SCAN gives MoNiAg2Al6 (Amm2, orthorhombic) a density of electronic states g(E) within roughly 0.2 eV on either side of the Fermi level of 0.279 states/eV per atom.

Hartree-Fock gives LuCoGaO4 (Cm, monoclinic) (at a pressure of 6 GPa) a largest local spin magnetic moment μ_spin of 2.784 μ_B.

rVV10 gives C4H10N4O2 (P21/c, monoclinic) a calculated minimum direct band gap of 4.173 eV.

BEEF-vdW predicts that Co2Pt4Ni3 (C2/m, monoclinic) has a magnetic moment per atom of 0.8 μ_B/atom.

SOGGA gives Cu2CdGeS2Te2 (Fmm2, orthorhombic) (under uniaxial strain of +0.75% in the [001] direction) a calculated band-gap energy of 0.0 eV.

GGA-PBEsol predicts that Ba2Pt2Pd2Sb3 (I-4m2) has a volume of 25 A^3/atom.

r²SCAN predicts that Ti4Si3Ge (P2/m) (+4.5% uniaxial strain along [100], other dimensions held) has a density of electronic states g(E) within roughly 0.2 eV on either side of the Fermi level of 0.578 states/eV per atom, a strain energy per atom of 13.89 meV/atom and an applied uniaxial stress (σ > 0 for tension) of 6.074 GPa.

GGA-PBEsol predicts that GaMnIr2 (P4/mmm, tetragonal) (FM configuration) has a volume of 14 A^3/atom.

PET-MAD-S 1.6+D3(BJ) (machine-learned potential) predicts that CdHg2ZnTe4 (P-4m2, tetragonal) has a ΔEf of -0.4 eV atom⁻¹.

In experiments on VO (Fm-3m), the volume is 8.74 Å³/atom (diffraction). MACE-MPA-0 (machine-learned potential) gives VO (I-4m2) (remark: doubtful: it relaxed to a cell whose proportions differ from the given one's by over 8%) a volume of 12 A^3/atom.

PET-OMat-S (machine-learned potential) gives Mn4CoGa (C2/m) a volume of 12 A^3/atom.

LDA gives FeIr4In3 (P4/mmm, tetragonal) a ΔEf of 0.0 eV atom⁻¹.

r²SCAN gives Zr10CrW (P-1, triclinic) a density of electronic states g(E) within roughly 0.4 eV on either side of the Fermi level of 1.272 states/eV per atom.

GFN1-xTB (tight binding) predicts that TaW3S5Se3 (Cm, monoclinic) has a density of electronic states g(E) within roughly 0.4 eV on either side of the Fermi level of 0.414 states/eV per atom.

PET-OMat-S (machine-learned potential) predicts that MnAl3 (P42/mnm, tetragonal) (under biaxial strain of +1.6% in the (001) plane) has a strain energy per atom of 3.236 meV/atom and an avg. in-plane stress (+ = tension) of 1.970 GPa.

GGA-PBEsol predicts that ZrAgGa (P-62m) has a volume of 18 A^3/atom.

SOGGA11-X gives RbUO3Cl (P21/m, monoclinic) (under uniaxial strain of +3% in the [100] direction) a calculated minimum direct band gap of 6.244 eV.

rVV10 gives C12H10Cl2HgN2O4 (P-1) (at 2 GPa) an electron effective mass m* of 3.30 m_0.

HSE predicts that ZrTi2Pt3Si3 (P3m1, trigonal) ((0001) biaxial strain, ε∥ = +2%, ε⊥ = 0) has an average nearest-neighbor distance ⟨dNN⟩ of 2.546 Å, a minimum first-shell distance around Ti of 2.521 Å and a first-shell Ti bond distance (max.) of 2.601 Å.

LDA predicts that Fe3Al (Fm-3m, cubic) (under uniaxial strain of +1.5% in the [110] direction, other dimensions fixed) has a local orbital moment on the most magnetic species of 0.041 μ_B, a strain energy per atom of 2.744 meV/atom and an applied uniaxial stress (σ > 0 for tension) of 5.505 GPa.

optB88-vdW predicts that Ca3Al3Sn2NbO14 (P321, trigonal) has a calculated minimum direct band gap of 3.307 eV.

As measured, HgWO4 (monoclinic, C2/c) has a density of 9.212 g/cm³. HSE gives HgWO4 (Cmcm, orthorhombic) a mass per unit volume of 9.207 g/cm3, an average nearest-neighbor distance ⟨dNN⟩ of 1.973 Å, an a-axis lattice constant of 3.763 Å, a unit cell dimension b of 15.78 Å, a lattice parameter c of 5.450 Å and a minimum W–neighbor distance d_min of 1.881 Å.

GGA-PBEsol gives Ti2N2S (Cmc21, orthorhombic) (under uniaxial strain of +2% in the [001] direction, other dimensions fixed) a lowest q = 0 optical phonon frequency ν_opt (minus sign if imaginary) of 63.21 cm⁻¹, an average ε∞ of 7.955 and a directionally averaged long-wavelength refractive index of 2.821.

rMGGAC predicts that CsRbLa2O4 (P-6m2, hexagonal) has an electron effective mass m* of 0.64 m_0.

GGA-PBEsol predicts that Hf3Si3N8 (R3, rhombohedral) ((0001) biaxial strain, ε∥ = +4.5%, ε⊥ = 0) has a strain energy per atom of 44.75 meV/atom and an avg. in-plane stress (+ = tension) of 12.60 GPa.

HSE gives HfNi6Ge6 (P6/mmm) a volume of 13 A^3/atom.

TM predicts that La4BiAs2Te (P2/m) has a density of electronic states g(E) within roughly 0.2 eV on either side of the Fermi level of 0.328 states/eV per atom.

r²SCAN gives C4N5Te3 (P-1) (remark: doubtful: it includes the strain energy of another functional's geometry) a ΔEf of 0.6 eV atom⁻¹.

GGA-PBEsol gives Sr2Pt4SnGeSi2 (P-4m2, tetragonal) a volume of 19 A^3/atom.

GGA-PBEsol predicts that Zr4PSe5 (C2/m, monoclinic) has a lowest q = 0 optical phonon frequency ν_opt (minus sign if imaginary) of 65.16 cm⁻¹.

rVV10 gives SnSe2 (Pa-3, cubic) a ΔE relative to I4/mcm of -8.79 meV/atom.

LDA gives TaI3Br (C2/m, monoclinic) a volume of 31 A^3/atom.